Y2GeS5 (P21/c); r2SCAN meta-GGA; volume per atom 21.5 Å³ per atom
LaMgFeSnO6 (Pc); r2SCAN+U; volume per atom 11.8 Å³ per atom
SnAlZn2Sr (I4mm); r2SCAN meta-GGA; volume per atom 22.5 Å³ per atom
InPbTlBr6 (P-31c); r2SCAN+rVV10; volume per atom 35.8 Å³ per atom
Sn3Ni7 (C2/m); r2SCAN meta-GGA; volume per atom 13.2 Å³ per atom
Rb (Fddd); r2SCAN meta-GGA; volume per atom 97.3 Å³ per atom [measured: Rb (Im-3m): volume = 88.37 Å³/atom (77 K, diffraction)]
Zn5Zr4Sc (P4/mmm); r2SCAN meta-GGA; volume per atom 18.4 Å³ per atom
Au2EuLa (P21/m); r2SCAN meta-GGA; volume per atom 27.4 Å³ per atom